Calculated properties

rhombohedral chromium diselenide [#160]; r²SCAN+rVV10; vibrational free energy at 50 K 35 meV per atom; vibrational free energy at 100 K 31 meV per atom; vibrational free energy at 200 K 15 meV per atom; vibrational free energy at 298 K -13 meV per atom; vibrational free energy at 600 K -139 meV per atom; vibrational free energy at 1000 K -365 meV per atom
monoclinic K<sub>2</sub>MgZn<sub>2</sub>Se<sub>4</sub> [#12]; r²SCAN+rVV10; rms vibrational amplitude of potassium along a single axis at T = 298 K 0.142 Å; rms vibrational amplitude of magnesium along a single axis at T = 298 K 0.161 Å; rms vibrational amplitude of zinc along a single axis at T = 298 K 0.127 Å; rms vibrational amplitude of selenium along a single axis at T = 298 K 0.113 Å
SrMgNiH4 [P213]; r2SCAN (remark: signs depend on the cell's orientation); second-order nonlinear coefficient d<sub>14</sub> 16.6 pm/V
PdPtS2 [Pmmm], electrons; HSE06 + SOC; (PF/τ)_max (300 K) 8.1 ×10¹⁰ W/(m K² s); (PF/τ)_max (600 K) 25 ×10¹⁰ W/(m K² s); (PF/τ)_max (900 K) 46 ×10¹⁰ W/(m K² s)
rhombohedral Sr<sub>3</sub>In(BO<sub>3</sub>)<sub>3</sub> [#148]; r2SCAN; Sr c-axis RMS displacement at 298 K 0.081 Å; rms thermal displacement of Sr atoms normal to the c axis at 298 K 0.087 Å; In c-axis RMS displacement at 298 K 0.067 Å; rms thermal displacement of In atoms normal to the c axis at 298 K 0.071 Å; B c-axis RMS displacement at 298 K 0.074 Å; rms thermal displacement of B atoms normal to the c axis at 298 K 0.078 Å
orthorhombic ZnMnO<sub>2</sub> [#33]; r²SCAN+U (remark: without LO-TO splitting); highest phonon wavenumber at q = 0 (without LO–TO splitting) 533 cm^-1
Ta2O5 [C2/m], electrons; HSE06 + SOC; (PF/τ)_max (300 K) 9.6 ×10¹⁰ W/(m K² s); (PF/τ)_max (600 K) 32 ×10¹⁰ W/(m K² s); (PF/τ)_max (900 K) 59 ×10¹⁰ W/(m K² s)
orthorhombic SrSi<sub>2</sub>O<sub>5</sub> [#64]; r2SCAN; Fröhlich-model mass m* of valence-band holes 3.4 m_e; electron Fröhlich mass 0.45 m_e
A15 Nb<sub>3</sub>Te; r2SCAN; calculated band gap with SOC 0.00 eV [expt.: band gap 0 eV (A15, a metal, no gap)]
Ba5Nb2O10 [Cmc21]; r2SCAN; spontaneous polarization 2.1 μC/cm²; ferroelectric switching barrier (upper bound) 13.4 meV per atom; potential-well depth of the polar phase (upper limit) 13.4 meV per atom; upper limit of the intrinsic coercive field 94.1 MV/cm; excess energy of the non-polar reference phase over the polar crystal 13.4 meV per atom
tetragonal hafnia [#137]; r2SCAN; largest phonon frequency in the Brillouin zone 733 cm^-1; highest LO phonon frequency at Γ 724 cm^-1; average phonon frequency ⟨ω⟩ 358 cm^-1; Debye temperature θ<sub>D</sub> from the average phonon frequency 687 K; widest phononic band gap 0 cm^-1; E<sub>ZPE</sub> 66.6 meV per atom [expt.: HfO2 (P21/c): Debye temperature 484 K (polycrystal, from elastic constants, from sonic-resonance elastic moduli)]
tetragonal ordered Cd<sub>0.5</sub>Zn<sub>0.5</sub>Se [#122]; r²SCAN and r²SCAN+rVV10; n<sub>o</sub> 2.554; refractive index for polarisation parallel to the c-axis 2.534
orthorhombic Sc<sub>2</sub>TeSe<sub>2</sub> [#71]; r²SCAN+rVV10; largest phonon frequency in the Brillouin zone 312 cm^-1; highest LO phonon frequency at Γ 312 cm^-1; average phonon frequency ⟨ω⟩ 153 cm^-1; Debye temperature θ<sub>D</sub> from the average phonon frequency 294 K; widest phononic band gap 0 cm^-1; E<sub>ZPE</sub> 28.5 meV per atom
hexagonal Ba<sub>4</sub>OI<sub>6</sub> [#186]; r²SCAN+rVV10 (remark: without LO-TO splitting); highest phonon wavenumber at q = 0 (without LO–TO splitting) 294 cm^-1
monoclinic Ca<sub>2</sub>LaTaO<sub>6</sub> [#7]; r2SCAN; wavenumber of the most intense infrared band 332 cm^-1; integrated IR intensity (strongest peak) 1047 km/mol; combined IR intensity of all vibrational modes 10119 km/mol; highest polar LO phonon frequency 755 cm^-1
AgBiS2 [R-3m], holes; HSE06 + SOC; 600 K Seebeck coefficient when doped to 1e+18 carriers per cubic centimeter 659 uV/K; 600 K Seebeck coefficient when doped to 1e+19 carriers per cubic centimeter 485 uV/K; 600 K Seebeck coefficient when doped to 1e+20 carriers per cubic centimeter 292 uV/K; 600 K Seebeck coefficient when doped to 1e+21 carriers per cubic centimeter 125 uV/K